First-principles data

According to PBEsol, InCuS$_{2}$ (No. 156) (constrained to the ScCuS$_{2}$ lattice) has a minimum optical phonon frequency ω$_{min}$ at the Γ point (imaginary modes negative) of 81.89 1/cm.

At the PBE level, ordered Sc$_{0.5}$In$_{0.25}$Al$_{0.25}$N (No. 166) (under biaxial strain of +2.4% in the (0001) plane, other dimensions fixed) shows a m$_{e}$* of 0.53 m₀.

According to PBE, PtNiGeSi (No. 11) (under biaxial strain of -2.25% in the (100) plane, other dimensions fixed) has a DOS near E$_{F}$ (about ±0.2 eV) of 0.322 states/eV per atom, a strain energy of 16.45 meV/atom and an average in-plane stress (tensile positive) of -8.422 GPa.

According to HSE06@PBE, orthorhombic Ca2Si (Pnma) (+3.6% shear strain between [100] and [010]) has a calculated bandgap energy of 0.67 eV. Experiment gives unstrained Ca2Si (Pnma) a band gap of 0.9 eV (298 K).

At the PBE level, Al2AsSb (R3m) shows a m$_{e}$* of 0.09 m₀.

At the GFN1-xTB (tight binding) level, W$_{2}$MoReS$_{8}$ (No. 156) (+2.4% uniaxial strain parallel to [11$\bar{2}$0]) shows a DOS near E$_{F}$ (about ±0.4 eV) of 0.245 states/eV per atom.

According to HSE06@PBE, CdZn$_{2}$S$_{2}$Se (No. 156) (constrained to the MgZn$_{2}$S$_{2}$Se lattice) has a calculated bandgap energy of 2.48 eV.

At the PBEsol level, γ-TiCu (P4/nmm) shows a DOS near E$_{F}$ (about ±0.2 eV) of 0.618 states/eV per atom and a Fermi velocity averaged over the Fermi surface of 3.678 10⁵ m/s.

According to r2SCANh, ordered Sc$_{0.75}$Al$_{0.25}$N (No. 12) (+6.75% shear, axes [100] and [010]) has a calculated lowest direct bandgap of 2.442 eV.

According to PBEsol, Ta4CN3 (Pm-3m) has a bulk modulus B of 356 GPa.

According to PBEsol, LiCaAgAl (F-43m) (at 2.5 GPa) has a DOS near E$_{F}$ (about ±0.2 eV) of 0.553 states/eV per atom and a Fermi velocity averaged over the Fermi surface of 4.609 10⁵ m/s.

At the r2SCAN level, SrFeSO$_{2}$ (No. 123) shows a DOS near E$_{F}$ (about ±0.2 eV) of 0.236 states/eV per atom, a spin polarization near the Fermi level of -9.62 % and a maximum spin magnetic moment on a single atom of 3.183 Bohr magnetons.

According to LDA, ordered In$_{0.5}$Sc$_{0.5}$N (No. 156) has a bulk modulus B of 88 GPa.

According to PBE, Ru$_{2}$CoPd (No. 123) has a DOS near E$_{F}$ (about ±0.2 eV) of 1.371 states/eV per atom, a Fermi velocity averaged over the Fermi surface of 3.270 10⁵ m/s, a spin polarization near the Fermi level of -5.05 % and a maximum spin magnetic moment on a single atom of 1.103 Bohr magnetons.

At the MACE-MPA-0+D3(BJ) (machine-learned potential) level, ordered Ga$_{0.5}$Al$_{0.5}$P (No. 8) (Cm configuration, 50% heteroatomic pairs) shows a relative energy vs. the Cm ordering with 44% heteroatomic pairs of -0.176 meV/atom.

At the PET-OMAD-S+D3(BJ) (machine-learned potential) level, W$_{2}$MoSi$_{6}$ (No. 21) (-1% isotropic strain within the (001) plane) shows a volume per atom of 12.7 Å^3/atom.

At the PBEsol level, Tl$_{2}$TaNbS$_{5}$O (No. 47) shows a longest O–X distance (X = first-shell neighbor) of 2.215 Å.

According to PBE, ordered Ba$_{0.5}$Sr$_{0.5}$ZrO$_{3}$ (No. 38) has a hole effective mass m$_{h}$* harmonically averaged over directions of 1.315 m₀.

According to PBEsol, perovskite KNiF3 (Pm-3m) has a volume per atom of 12.6 Å^3/atom.

According to PBE+U, Gd$_{4}$CoPb$_{8}$ (No. 25) has a maximum spin magnetic moment on a single atom of 6.960 Bohr magnetons.

According to HSE03, a sheet of WSnSe4 (remark: doubtful: this k-mesh is coarse for a metal) has a work function Φ of 5.32 eV.

According to rev-vdW-DF2, 3R-MoSe$_{2}$ (+1.5% isotropic strain within the (0001) plane) has a calculated bandgap energy of 0.81 eV. In the lab, MoSe2 (R3m) shows an optical gap of 1.54 eV (nanostructure, 1 layer, photoluminescence).

At the r2SCAN level, Ti$_{9}$Nb (No. 187) (-3% uniaxial strain parallel to [0001]) shows a unit cell dimension a of 2.955 Å, a c-axis lattice parameter of 22.75 Å, a ρ$_{calc}$ of 5.056 g/cc, a ⟨d$_{NN}$⟩ of 2.831 Å, a shortest Nb–X distance (X in the first shell) of 2.907 Å and a longest Nb–X distance (X = first-shell neighbor) of 2.955 Å.

At the LDA level, SiCN$_{2}$H$_{5}$BrCl$_{2}$ (No. 25) (pressure: 0.5 GPa) shows a hole effective mass m$_{h}$* harmonically averaged over directions of 0.203 m₀.